Computed values

Experimentally, Al2O3 (R-3c) has a volume of 8.50 Å³/atom (diffraction).
Q: What does a learned potential, at 300 K with vibrations, on a structure that the potential relaxed and DFT didn't give for Al2O3 (R-3c)?
A: The volume at 300 K with vibrations by a learned potential is 8.50 Å³ per atom.

In the lab, ZrC (Fm-3m) shows a volume of 12.98 Å³/atom (298 K, diffraction).
Q: What does a learned potential, at 300 K with vibrations, on a structure that the potential relaxed and DFT didn't give for rock salt ZrC?
A: The volume at 300 K with vibrations by a learned potential is 12.94 Å³ per atom.

Task: estimate the a learned potential, at 300 K with vibrations, on a structure that the potential relaxed and DFT didn't result for TiIr3Al2 (P4/mmm).
Answer: volume at 300 K with vibrations by a learned potential 13.89 Å³ per atom

Q: What does a learned potential, at 300 K with vibrations, on a structure that the potential relaxed and DFT didn't give for DyCoB4 (Pbam)?
A: The volume at 300 K with vibrations by a learned potential is 9.50 Å³ per atom.

Q: What does a learned potential, at 300 K with vibrations, on a structure that the potential relaxed and DFT didn't give for Sc3Rh2Ga9 (Immm)?
A: The volume at 300 K with vibrations by a learned potential is 16.55 Å³ per atom.